Formula & Space group & Case & Method & Remark & Result & experimental value \\
\hline
HfGe (010) surface & #63 & 10.0 Å thick film & HSE06 & - & calculated electronic band gap 0.0 eV & bulk HfGe (Pnma): band gap 0 eV (metallic, no gap) \\
Co₈C₃N & #12 & - & PET-OMat-S (machine-learned potential) & - & G_VRH 99.84 GPa; aggregate Young's modulus Y (VRH) 263.4 GPa; frequency of the highest optical mode at Γ in the computed cell 745.1 cm^-1; Co₂N–Co₂C mixing energy (Pnnm endmembers as reference) -7.261 meV/atom; Poisson's ratio from the Hill-averaged bulk and shear moduli 0.319; polycrystalline P-wave velocity 6.904 km/s & - \\
TiCu₆Al₆ & #12 & neutral Ti-on-Cu antisite (site 2 of 2), calculated in a cell of 26 atoms & PBEsol & - & DOS near EF (about ±0.4 eV) 0.413 states/eV per atom & - \\
AuCu & #221 & Zr dopant on an Au site, 1 of 16 replaced & r²SCAN+SOC & - & DOS near EF (about ±0.4 eV) 0.294 states/eV per atom & - \\
CsCl-type ScZn & - & - & r²SCAN+D3(BJ)-ATM & - & DOS near EF (about ±0.2 eV) 0.789 states/eV per atom; mean magnitude of the group velocity on the Fermi surface 4.144 10⁵ m/s & - \\
AuAgSb & #216 & - & PBEsol & - & volume per atom 22 Å³/atom & - \\
CaS2O6 & - & Sc substituting for Ca in a sheet, 1 in 4 & LDA & - & CBM depth below vacuum 2.7 eV & - \\
V3Co & Pm-3n & Cr substituting for V, 1 in 24 & PBEsol & - & DOS near EF (about ±0.4 eV) 1.079 states/eV per atom & - \\
HfTi₃C₂N₂ & #123 & Sn dopant on a Ti site (next to 4 C and 2 N), 1 of 12 replaced & r2SCAN & - & a 4.418 Å; unit cell dimension c 4.370 Å; average distance from the dopant site to its 6 nearest neighbors 2.251 Å; volumetric strain based on volume per atom 1.884 % & - \\
Ta₂NbCN₂ & #156 & B dopant on a N site (next to 6 Ta), 1 of 8 replaced & MS-PBEl & - & DOS near EF (about ±0.4 eV) 0.498 states/eV per atom & - \\
HfZr3N4 & P4/mmm & - & PBEsol & - & C33 596.9 GPa; C44 127.0 GPa; Poisson's ratio from the Hill-averaged bulk and shear moduli 0.248; polycrystalline P-wave velocity 7.398 km/s; polycrystalline transverse sound velocity 4.281 km/s; ΘD (elastic) 623.2 K & - \\
AgCuHgGeTe₄ & #82 & - & r2SCAN & - & a 6.333 Å; unit cell dimension c 12.14 Å & - \\
Cu₄GaTe₅ (112̄0) surface & #160 & 8.3 Å thick film & r²SCAN+SOC & - & DOS near EF (about ±0.2 eV) 0.495 states/eV per atom & - \\
La₂Ag₂Al₃ & #12 & Si dopant on an Al site (5-fold site), 1 of 12 replaced & PBEsol & - & DOS near EF (about ±0.4 eV) 0.620 states/eV per atom & - \\
B2 RhAl & Pm-3m & Bi substituting for Al, 1 in 16 & r2SCAN & - & substitution energy E_sub 5.1 eV & - \\
GaAl3P2As2 & Cmm2 & neutral P vacancy, 32-atom cell & DD-r²SCANH & doubtful: a hybrid seldom loses a moment, so this one has probably kept a false state from its start & calculated widest DOS gap near the Fermi level EF 1.395 eV; calculated energy separation between the highest filled and lowest empty states 0.000 eV; M_tot per cell 0.000 μB; largest local spin magnetic moment μ_spin 0.002 μB & - \\